compound; space group; case; method; result; measured
CrVO4-type VPO4; Cmcm; -; r2SCAN+U+rVV10; atomic volume 10.6 Å³/atom; volume = 10.65 Å³/atom (diffraction)
Ag4CrIr3(SO4)8; #2; -; r2SCANh; "ρ 5.05 g cm⁻³; decomposition energy (negative if stable) 0 meV atom⁻¹"; -
Mg4Sb2O9; #165; -; r2SCAN; "shallow-donor binding energy in the hydrogenic effective-mass approximation 80.9 meV; effective donor Bohr radius a_D 9.7 Å; effective static dielectric constant seen by a point charge 9.1"; -
Li2CuAs; #194; (0001) surface; r2SCAN+rVV10; surface energy per unit area 0.53 J/m2; -